DFT results

Q: What does LDA give for double perovskite Sr2AlTaO6 in Fm-3m (-1.2% uniaxial strain along [001])?
A: The cell volume per atom is 11 Å³ per atom.

Task: estimate the r²SCAN result for CoPtCu10 in C2/m (at 3 GPa).
Answer: cell volume per atom 12 Å³ per atom

Q: What does GGA-PBEsol give for NiAs-type CuSn in No. 194 (+1.2% biaxial strain in the (10-10) plane)?
A: The cell volume per atom is 19 Å³ per atom.
Experiment gives unstrained CuSn (P63/mmc) a volume of 19.33 Å³/atom (diffraction).

Task: estimate the GGA-PBEsol result for CuGa3Sb2Te2 in No. 115.
Answer: cell volume per atom 28 Å³ per atom

Task: estimate the GGA-PBEsol result for C9Ge7 in No. 156.
Answer: cell volume per atom 11 Å³ per atom

Task: estimate the PET-OMat-S (machine-learned potential) result for Bi3Cs3SSe3Te2 in No. 8.
Answer: cell volume per atom 37 Å³ per atom

Q: What does PET-MAD-S 1.6 (machine-learned potential) give for BaIn2Ga2 in I4/mmm (+2.4% biaxial strain in the (110) plane)?
A: The cell volume per atom is 27 Å³ per atom.

Task: estimate the r²SCAN result for CrNb2CN2 in Immm.
Answer: cell volume per atom 10 Å³ per atom

Task: estimate the GGA-PBEsol result for Bi3Hf2Sn in No. 115.
Answer: cell volume per atom 25 Å³ per atom

Q: What does PET-OMat-S (machine-learned potential) give for AuFePd2 in No. 123?
A: The cell volume per atom is 15 Å³ per atom.

Q: What does HSE06 give for Au2NiZn in No. 123?
A: The cell volume per atom is 15 Å³ per atom.

Task: estimate the PBE0 result for zinc blende scandium nitride.
Answer: cell volume per atom 14 Å³ per atom
Measurements on ScN (Fm-3m) find a volume of 10.94 Å³/atom (diffraction).

Task: estimate the HSE06 result for GeSi3 in P2/m.
Answer: cell volume per atom 21 Å³ per atom

Q: What does SOGGA give for F6KPtRb in No. 149?
A: The cell volume per atom is 20 Å³ per atom.

Q: What does HSE06 give for Ga2Zn3 in No. 164?
A: The cell volume per atom is 18 Å³ per atom.

Q: What does GGA-PBEsol give for rock salt magnesium selenide?
A: The cell volume per atom is 20 Å³ per atom.